DFT results

Fe3Ni6Ga in P21/m was studied in r2SCAN meta-GGA, where its highest magnetic moment on any atom equals 3.09 μB, its net magnetization equals 1.27 T, its absolute spin polarisation at the Fermi level equals 48 % and its ferromagnetic stabilization energy relative to the lowest competing magnetic order equals 15 meV per magnetic atom.
Within r2SCAN+D4, orthorhombic GeS is found to have an energy to create one sulfur vacancy on a crystal facet of 2.32 eV.
Within a fit to the RPA's screening (on r2SCAN's bands), MgAl10O16 in Cm is found to have an inverse screening length of 1.46 Å⁻¹.
Within an estimate of Ce³⁺'s light (r2SCAN+U ΔSCF and a learned potential's force constants), rock-salt CaS in Fm-3m is found to have an estimated Stokes shift of the Ce³⁺ emission of 0.24 eV and an estimated PL linewidth of each Ce(III) doublet component at T = 300 K of 194 meV.
Within the study of a defect (r2SCAN+rVV10, against HSE06's band edges), a copper interstitial defect in sulphotsumoite (Bi3Te2S) is found to have a mid-gap defect formation energy in the most favourable chemical-potential limit of 0.10 eV and a formation energy of the interstitial with the Fermi level at midgap, referenced to the pure element of 0.10 eV.
Within DD-r2SCANH with spin-orbit coupling, calcite-type InBO3 is found to have a calculated bandgap of 6.38 eV. Experimentally, it has a band gap of 5.4 eV (powder).
Hg3TeS2 in C2 was studied in r2SCANh, where its calculated bandgap equals 1.83 eV.
Within r2SCAN meta-GGA, the Hf5Sn2(0001) surface in R-3m is found to have a vacuum work function of 3.66 eV.
Within r2SCAN meta-GGA, the Ti3Bi2(10-11) surface in R-3m is found to have a surface energy per unit area of 0.91 J m⁻².
KCu9Si4 in I4/mcm was studied in r2SCAN meta-GGA, where its density ρ equals 6.34 g/cm^3, its ΔE vs. competing phases equals -11 meV per atom, its E_coh equals 3.99 eV/atom and its total density of states (TDOS) at E_F equals 0.16 per eV per atom.
Within r2SCAN meta-GGA, the RhAs2(100) surface in P21/c is found to have an IP of 5.24 eV.
Within r2SCAN+rVV10, Cs3InAs2 in Ibam is found to have a magnetic moment per atom of 0.00 μB/atom.
Within r2SCAN+rVV10, Ag2ZnSnSe2S2 in P1 is found to have a V/N of 24.2 Å³/atom.
3C-SiC was studied in r2SCAN+rVV10, where its V/N equals 10.3 Å³/atom. As measured, SiC (F-43m) has a volume of 10.35 Å³/atom (diffraction).
AgCuGa2O4 in P-6m2 was studied in r2SCAN+rVV10, where its calculated bandgap equals 0.63 eV.
L21 YbAu2In was studied in r2SCAN+rVV10, where its K_0 equals 93 GPa.
Within r2SCAN meta-GGA, the (110) surface of BaCa2Ti2O7 in I4/mmm is found to have a surface energy per unit area of 1.08 J m⁻².
Within r2SCAN+rVV10, YAuTe2 in Cm is found to have a density ρ of 7.53 g/cm^3, a ΔE vs. competing phases of 43 meV per atom and an E_coh of 4.32 eV/atom.
the Ca2Pd2Ag(001) surface in Immm was studied in r2SCAN meta-GGA, where its surface energy per unit area equals 0.90 J m⁻².
full-Heusler Ni2TiIn was studied in r2SCAN meta-GGA, where its Fermi velocity (RMS average) equals 3.09 10⁵ m/s, its plasma frequency along the a axis equals 3.96 eV, its plasma frequency for light polarized along b equals 3.96 eV and its intraband plasma frequency for c-axis polarisation equals 3.96 eV.
Within r2SCAN meta-GGA, the neutral thorium vacancy in Th2Pd2In in P4/mbm is found to have a total magnetic moment difference (cell with one vacancy minus perfect cell) of 0.00 μB.
CuMg2AlSe4 in I-42m was studied in HSE06 hybrid DFT, where its calculated direct band gap equals 2.72 eV and its calculated energy gap including spin-orbit interaction equals 2.67 eV.
Within r2SCANh, HfSi26C27 in F-43m is found to have a V/N of 10.5 Å³/atom.
Within r2SCAN meta-GGA, CrZr15O32 in P1 is found to have a V/N of 11.1 Å³/atom.